| Compound | Space group | Case | Functional | Result | experiment |
|---|---|---|---|---|---|
| VW2S3Se3 | Cm | - | r2SCAN+D3(BJ) | average volume per atom 18.9 Å^3/atom | - |
| Al3Ga2N5 | R3m | at 6 GPa | r²SCAN | calculated E_gap 3.59 eV | Al3Ga2N5 (alloy, P63mc): band gap 5.0 eV (film, 10 K, band-edge photoluminescence peak) |